First-principles data

compound; symmetry; system; theory; formation energy [eV/atom]; measured
orthorhombic ordered HfGe0.5Si1.5; Amm2, no. 38; -; r2SCAN; -0.53; -
hexagonal TiMnSr2O6; P63/mmc, no. 194; -; r2SCAN; -3.05; -
trigonal Al4OsRu5Hf2; P-3m1, no. 164; -; r2SCAN; -0.72; -
hexagonal W3TaLiSe2S6; P63/mmc, no. 194; -; r2SCAN; -1.01; -
trigonal dititanium nitride; P-3m1, no. 164; -; r2SCAN; -1.43; Ti2N (P42/mnm): formation enthalpy = -397.4 kJ/mol, or -1.373 eV/atom (handbook value quoted as experimental)
trigonal Al2CaSi2; P-3m1, no. 164; -; r2SCAN; -0.36; -
orthorhombic Ni2Zr3Si3; Cmcm, no. 63; -; r2SCAN; -0.95; -
tetragonal Ru3Ta2La; P4/mmm, no. 123; -; r2SCAN; -0.38; -
scheelite-type NH4IO4; -; -; HSE06+D3; -0.39; formation enthalpy = -339 kJ/mol
Li4Th2Bi2Te3; R-3m; -; r2SCAN+D4; -1.02; -
orthorhombic barium azide; Fddd, no. 70; -; HSE06; -0.11; Ba(N3)2 (P21/m): formation enthalpy = -22 kJ/mol, or -0.0326 eV/atom
tetragonal Cu4Os2Ba2As3P2; I4/mmm, no. 139; -; r2SCAN; -0.55; -
tetragonal SnRu2Sc3Cs; I4/mmm, no. 139; treated as non-magnetic; r2SCAN; -0.51; -
monoclinic CuPb3K5I12; Pm, no. 6; -; HSEsol; -1.08; -
hexagonal ordered Mg0.7Zn0.3O; P-6m2, no. 187; -; HSE06; -2.37; -
trigonal Ag3Pd12CsS2; P-3, no. 147; -; r2SCAN; -0.18; -
cubic Nb4Ba3O12; Im-3m, no. 229; -; r2SCAN; -3.11; -
orthorhombic ZnBaOTe; Cmcm, no. 63; -; r2SCAN; -1.79; -
orthorhombic Pb3Se2S; Pmmn, no. 59; -; r2SCAN+rVV10; -0.67; -
BeSn3O7; P63; -; r2SCAN; -1.96; -
tetragonal Ga5AgS8; P-4, no. 81; -; r2SCAN+rVV10; -0.74; -
orthorhombic GaNi4Sb3; Pmm2, no. 25; -; r2SCAN; -0.26; -
Cu4Be3Sn; P4/nmm; -; r2SCAN+rVV10; -0.01; -
triclinic IrSr2LiO6; P1, no. 1; -; r2SCAN; -1.85; -